S8 Sn1 W1 Zr2 (P3m1) was studied in GFN1-xTB (tight binding) (remark: doubtful: it relaxed to a cell whose proportions differ from the given one's by over 8%), where its density of states within about 0.4 eV of the Fermi level equals 0.402 states/eV per atom, its shear modulus (Hill average) equals 16.72 GPa, its Young's modulus (Hill average) equals 45.01 GPa, its elastic constant C11 equals 101.3 GPa, its elastic constant C12 equals 26.67 GPa and its elastic constant C13 equals 29.26 GPa.
Pt2Si (diplatinum silicide) (Pnma) was studied in DFT-PBEsol, where its density equals 16.02 g/cm³, its mean distance to the nearest neighbour equals 2.360 Å, its lattice constant a equals 6.431 Å, its lattice constant b equals 3.654 Å, its lattice constant c equals 7.382 Å and its mean distance from the Pt site to its 13 nearest neighbours equals 2.841 Å. Measurements on Pt2Si (I4/mmm) find a density of 16.268 g/cm³ (X-ray).
Cr1 N3 Sr2 (P-1) was studied in MS2 (remark: doubtful), where its hole mass (harmonic mean over directions) equals 2.582 m_e.
Within SevenNet-l3i5 (machine-learned potential), Bi1 La1 O6 Ti1 (P312) is found to have an elastic constant C44 of 46.37 GPa, a Poisson's ratio (Hill average) of 0.338, a longitudinal speed of sound in a polycrystal of 5.316 km/s, a transverse speed of sound in a polycrystal of 2.631 km/s and an elastic Debye temperature of 358.6 K.
Within DFT-PBEsol, C1 N3 Nb2 Ta2 (I4/mmm) (P = 5 GPa) is found to have a volume of 10.5 Å³/atom.
Ge2 Mg1 O4 Zn1 (Pm) (ordered, space group Pm, 42% unlike pairs) was studied in DFT-PBEsol, where its energy relative to the Pm order with 50% unlike pairs equals -99.18 meV/atom.
Within DFT-PBE, spinel LiTi2O4 (+4.5% isotropic strain within the (001) plane) is found to have a volume of 11.2 Å³/atom. Measurements on unstrained LiTi2O4 (Fd-3m) find a volume of 10.55 Å³/atom (diffraction).
ordered MnGa0.5Al0.5 (Pmmm) was studied in MACE-MPA-0 (machine-learned potential), where its energy of formation equals -0.23 eV/atom.
Within MACE-MPA-0 (machine-learned potential), LaYTi2O6 (Fm-3m) is found to have a bulk modulus of 214 GPa.
Within DFT (LDA), ordered Al0.5Ga0.5N (P3m1) is found to have a hole mass (harmonic mean over directions) of 0.657 m_e.
Cs2 Pb1 Se3 (C2/m) (at the lattice parameters of Cs2SnSe3) was studied in DFT-PBEsol, where its theoretical smallest direct gap equals 0.964 eV.
Within WC, a 2D sheet of S8 Sn3 Ti1 is found to have an electron affinity of 6.11 eV.
Within GLLB-SC, C2 In1 Nb1 (P6_3mc) (-4.5% isotropic strain within the (0001) plane) is found to have a hole mass (harmonic mean over directions) of 1.250 m_e.
ordered Mg0.5Zn0.5O (P3m1) was studied in DFT-PBE (remark: doubtful: it includes the strain energy of another functional's geometry), where its energy of formation equals -2.02 eV/atom.
Within DFT (LDA), ordered Mg0.5Cd0.5S (P3m1) (P = 4 GPa) is found to have a theoretical band gap of 2.03 eV.
A 2D sheet of HfS2 (hafnium disulfide) was studied in DFT-r2SCAN, where its ionization energy equals 6.73 eV.
Within revTPSS, WMoN2 (Pmm2) is found to have an energy of formation of -0.25 eV/atom.
As2 In4 P1 Sb1 (Cm) was studied in DFT-PBEsol, where its volume equals 29.0 Å³/atom.
Within DFT-PBE, Ge2 O8 Si1 Zr1 (Amm2) is found to have an energy of formation of -2.14 eV/atom.
Within rev-vdW-DF2, O2 Pb1 Sn1 (Pma2) (biaxially strained by +2% in the (001) plane, cell otherwise fixed) is found to have a hole mass (harmonic mean over directions) of 1.279 m_e, an energy relative to the unstrained cell of 3.627 meV/atom and a mean in-plane stress, positive in tension of 1.752 GPa.
Within AM05, Al12 Ta1 (Im-3) is found to have a density of states within about 0.4 eV of the Fermi level of 0.459 states/eV per atom.
Co1 Cs1 F4 Li1 (P4/mmm) was studied in rVV10 (remark: not the ground state), where its volume equals 16.3 Å³/atom.
ordered Si0.5Ge0.5 (R-3m) (at the lattice parameters of SiSn) was studied in GFN1-xTB (tight binding), where its shear modulus (Hill average) equals 29.41 GPa, its Young's modulus (Hill average) equals 72.66 GPa, its elastic constant C11 equals 95.70 GPa, its elastic constant C12 equals 29.53 GPa, its elastic constant C13 equals 24.18 GPa and its elastic constant C33 equals 70.14 GPa.
Al2 As1 In1 Sb2 (P3m1) was studied in DFT-PBEsol, where its density equals 4.666 g/cm³, its mean distance to the nearest neighbour equals 2.593 Å, its lattice constant a equals 4.345 Å, its lattice constant c equals 10.61 Å and its mean distance from the In site to its 4 nearest neighbours equals 2.696 Å.